Calculated properties

compound & space group & functional & remark & result & expt. \\
\hline
Heusler Co2TiAl & - & r²SCAN & - & formation energy -0.61 eV atom⁻¹ & formation enthalpy = -220 kJ/mol, or -0.57 eV/atom (powder, 298 K, high-temperature direct synthesis calorimetry) \\
CuV2S4 & Fd-3m & AM05 & in its own antiferromagnetic order & total magnetic moment per atom 0.00 Bohr magnetons per atom & - \\
antifluorite Mg2Pb & - & PBE0 & - & B_0 42 GPa & bulk modulus = 38.6 GPa (Voigt average from measured stiffnesses) \\
Cs2W3O9(TeO3) & P63 & vdW-DF3-opt2 & - & B_0 60 GPa & - \\
Mn3O4 & I41/amd & revPBE+D3 & D3 may have made this false; the highest polar mode's & zone-center TO phonon frequency 562 cm⁻¹ & - \\
Ca3Cr2Si3O12 & Ia-3d & MS2 & - & shear modulus (isotropic average) 93.6 GPa; orientation-averaged Young's modulus 235 GPa; isotropic Poisson ratio ν 0.254; elastic constant C11 305 GPa; elastic constant C12 86.1 GPa; elastic constant C13 86.1 GPa & shear modulus = 92 GPa (uvarovite, garnet, single crystal, 298 K), C11 = 304 GPa (uvarovite, garnet, single crystal, 298 K), C12 = 91 GPa (uvarovite, garnet, single crystal, 298 K) \\
Zr5Sn3 & P63/mcm & PBE0 & - & lattice parameter a 8.490 Å; cell parameter along the c axis 5.766 Å & a = 8.461 Å (Mn5Si3 type) \\
α-GeS & - & r2SCAN0 & - & computed lowest direct bandgap 2.49 eV & smallest direct gap = 1.6 eV (single crystal, room-temperature absorption) \\
NaFeO2 & Pna21 & BEEF-vdW & - & Fe spin magnetic moment m_s 3.35 μ_B & ordered moment = 4.2 μB (β, for Fe, 290 K) \\
C16 Zr2Ni & - & vdW-DF3-opt2 & - & Ni spin magnetic moment m_s 0.00 μ_B & - \\
alpha-La2S3 & - & vdW-DF2 & - & computed E_gap 1.29 eV & La2S3 (phase not stated): band gap = 2.8 eV \\
Pd2Al & Pnma & vdW-DF-cx & - & lattice parameter a 5.402 Å; b 4.060 Å; cell parameter along the c axis 7.793 Å & - \\